* KTlF4 (space group P-6): r2SCAN meta-GGA volume per atom 13.6 Å3/atom
* CoCsF4Li (space group No. 216): r2SCAN meta-GGA volume per atom 21.9 Å3/atom
* N2SrTi (space group No. 166): r2SCAN meta-GGA volume per atom 12.7 Å3/atom
* Ac2AlFeO6 (space group No. 127): r²SCAN+U volume per atom 12.1 Å3/atom
* skutterudite CeFe4P12: r2SCAN meta-GGA volume per atom 13.8 Å3/atom
* TlAuF6 (space group R-3m): HSE06 hybrid DFT volume per atom 17.8 Å3/atom; vs observed: TlAuF6 (P41212): volume 14.27 Å³/atom (diffraction)
* GeNaO4Rh (space group No. 59): r2SCAN meta-GGA volume per atom 12.2 Å3/atom
* Cl2O4 (space group No. 19): HSE06+D3 volume per atom 18.1 Å3/atom
* NO3Sr2Ta (space group No. 63): r²SCANh volume per atom 14.7 Å3/atom
* CoO (space group No. 166): r²SCAN+U volume per atom 11.5 Å3/atom; vs observed: CoO (Fm-3m): volume 9.68 Å³/atom (diffraction)
* F4Fe (space group No. 14): r²SCAN+U volume per atom 12.5 Å3/atom
* MnNbI6 (space group P-31m): r²SCAN+U+rVV10 volume per atom 36.8 Å3/atom